Computed values

Calculations on intermetallic FePdNi₃ (space group No. 63) with PBEsol yield a density of 9.778 g/cm³, a mean distance to the nearest neighbour of 2.482 Å, a lattice constant a of 3.569 Å, a lattice constant b of 17.86 Å, a lattice constant c of 3.605 Å and a mean distance from the Pd site to its 12 nearest neighbours of 2.578 Å. Calculations on scheelite-type calcium tungstate with HSE06 yield a calculated smallest direct gap of 5.594 eV and a median energy of the optical transitions of 10.08 eV. With M06-2X, we obtain for MgSn₂S₂Se (space group No. 107) a calculated band gap of 2.4 eV. In experiments on CH4N2S (Pnma) at ambient pressure, the volume is 11.27 Å³/atom (diffraction). With rVV10, we obtain for thiourea (CH₄N₂S) (space group No. 62) (at a pressure of 3 GPa) a volume of 9 Å³/atom. Calculations on Ca3Sc2O6 (space group I4/mmm) (on the lattice of Sr3Sc2O6) with LDA yield a calculated band gap of 2.2 eV. Calculations on Sn2CdBi2 (space group I4/mmm) with PET-OMAD-S (machine-learned potential) yield a volume of 29 Å³/atom. With vdW-DF, we obtain for MgCd₂SnO₄ (magnesium cadmium tin oxide) (space group No. 44) (remark: doubtful: it relaxed to a cell whose proportions differ from the given one's by over 8%) a formation energy of -1.4 eV/atom. Calculations on intermetallic YTiPt₆ (space group No. 123) (+1.12% shear, axes [110] and [001]) with r2SCAN yield a density of states within about 0.2 eV of the Fermi level of 0.460 states/eV per atom, an energy relative to the unstrained cell of 0.698 meV/atom and a shear stress of 1.237 GPa. With r2SCAN, we obtain for NbWRu₂Ni₄Si₁₀ (space group No. 5) a shortest distance from W to its first shell of neighbours of 2.445 Å and a longest distance from W to its first shell of neighbours of 2.910 Å. With PET-OMat-S (machine-learned potential), we obtain for BeHg4Te5 (space group I-4) (+0.8% biaxial strain in the (001) plane) a volume of 34 Å³/atom. Calculations on Co₂S (cobalt sulfide) (space group No. 63) (at a pressure of 4 GPa) with r²SCAN+D3(BJ) yield a longest distance from S to its first shell of neighbours of 2.150 Å and a change in volume of -5.257 %. With PBEsol, we obtain for Ag2HgSnS2Te2 (space group Fmm2) a volume of 28 Å³/atom. With r2SCAN, we obtain for intermetallic Co₇Au (space group No. 225) a density of 10.76 g/cm³, a mean distance to the nearest neighbour of 2.553 Å, a lattice constant a of 7.220 Å and a mean distance from the Au site to its 12 nearest neighbours of 2.553 Å. Measurements on unstrained C8H12N4 (P-1) find a volume of 9.86 Å³/atom (183 K, diffraction). Calculations on C₈H₁₂N₄ (space group No. 2) (uniaxially strained by +2.4% along [001]) with PET-OMat-S+D3(BJ) (machine-learned potential) yield a volume of 9 Å³/atom. Calculations on Na2AgCoCl6 (space group P-3m1) with PBEsol (remark: without LO-TO splitting) yield a highest zone-center phonon of 356 cm-1. Calculations on VTl₂F₄ (vanadium thallium fluoride) (space group No. 139) (ε_biax = -2% in the (110) plane) with r2SCAN yield a magnetic moment of 0.4 μB/atom.